DFT results

formula & symmetry & theory & result & experiment \\
\hline
Tl$_{3}$Y$_{2}$O$_{2}$ & P4/nmm, No. 129 & r2SCAN+rVV10 & magnetization M 0.0 μB/atom & - \\
orthorhombic CsSnBr3 & Pnma & r2SCAN+rVV10 & average effective mass of the heavier carrier 0.30 m_e & - \\
ordered Mg$_{0.5}$Hg$_{0.5}$S$_{2}$C$_{2}$N$_{2}$ & I$\bar{4}$, No. 82 & r2SCAN & magnetization M 0.0 μB/atom & - \\
beta1-ThK$_{2}$F$_{6}$ & - & HSE06 & computed direct gap E$_{g}$^dir 9.05 eV & - \\
K & P63/mmc & r2SCAN+rVV10 & E$_{f}$ 0.0 eV/atom & - \\
Er3GaS6 & Cmc21 & r2SCAN & static relative permittivity 13 & - \\
Tl$_{5}$Th$_{3}$ & Cmcm, No. 63 & r2SCAN+rVV10 & density 12.73 g cm⁻³; decomposition energy ΔE$_{d}$ (compound minus competing phases) -12 meV atom⁻¹; E$_{coh}$ 4.13 eV/atom; density of states at the Fermi energy 0.52 per eV per atom & - \\
ZrLu$_{2}$S & R$\bar{3}$m, No. 166 & r2SCAN & largest site-resolved magnetic moment 0.35 μB; saturation magnetisation μ_0M_s 0.00 T; absolute DOS spin polarization at E$_{F}$ 0.0 %; ferromagnetic stabilization energy relative to the lowest competing magnetic order -6.2 meV per magnetic atom & - \\
cryolite-type Na3ScCl6 & - & r2SCAN+rVV10 & computed band-gap energy 4.5 eV & - \\
InBe$_{2}$CuTe$_{4}$ & I$\bar{4}$, No. 82 & r2SCAN & atomic volume 26 Å^3/atom & - \\
ReLiO$_{4}$ & F$\bar{4}$3m, No. 216 & r2SCAN & frequency of the highest optical mode at q = 0 neglecting LO–TO splitting 1042 cm-1; frequency of the most intense Raman mode in the 120–400 cm⁻¹ range 333 cm-1; absolute Raman efficiency of the dominant line in the 120–400 cm⁻¹ window 53.3 10⁻⁹ per cm and steradian; combined scattering efficiency of all Raman peaks from 120 to 400 cm⁻¹ (longitudinal optical phonons omitted) 70.8 10⁻⁹ per cm and steradian; area of the most intense Raman band in the 120–400 cm⁻¹ range as a percentage of the full-spectrum area 30 % & - \\
Cd$_{3}$Li$_{2}$SiAs$_{4}$ & P$\bar{4}$2m, No. 111 & r2SCAN with independent particles and r2SCAN's gap & ε$_{∞}$ (IPA) 11.50; difference in optical absorption threshold between polarizations 0.09 eV & - \\
LuZn3AuSe5 & P3m1 & r2SCAN+rVV10 & atomic volume 23 Å^3/atom & - \\
ordered Na$_{0.5}$Li$_{2.5}$Sn & P4/mmm, No. 123 & r2SCAN & lowest plasma energy ħω_p over all polarisations 4.90 eV; integrated solar absorptance A$_{sol}$ of an optically flat surface 39 %; quasi-static Q$_{LSPR}$ (−ε$_{1}$/ε$_{2}$) at 633 nm 0.73; optical reflectance for 633 nm light 38 %; difference in reflectivity between polarization directions at a wavelength of 633 nm 5 points; intermediate principal plasma energy normalized to the largest 1 & - \\
CuLu$_{2}$AgSe$_{4}$ & P3m1, No. 156 & HSE06 & computed direct gap E$_{g}$^dir 2.40 eV; density 7.15 g cm⁻³; decomposition energy ΔE$_{d}$ (compound minus competing phases) 4 meV atom⁻¹ & - \\
Ir$_{2}$Lu$_{3}$Ge$_{3}$ & Cmcm, No. 63 & r2SCAN & atomic volume 19 Å^3/atom & volume = 19.00 Å³/atom (diffraction) \\